Computed values

Q: What does MACE-MPA-0 (machine-learned potential) give for orthorhombic VNbO4 (Pmma)?
A: The volume is 18.7 Å³ per atom.

Q: What does PET-MAD-S 1.6 (machine-learned potential) give for tetragonal Hf2ZrNb2N5 (I4mm) (+0.8% biaxial strain parallel to (100))?
A: The volume is 11.5 Å³ per atom.

Task: estimate the PBEsol result for BiFeO3 (R3c) (spins alternating (0001) planes).
Answer: volume 12.1 Å³ per atom
As measured, BiFeO3 (R3c) has a volume of 12.48 Å³/atom (diffraction).

Task: estimate the PET-MAD-S 1.6 (machine-learned potential) result for InGaSeTe (P42/mcm).
Answer: volume 28.5 Å³ per atom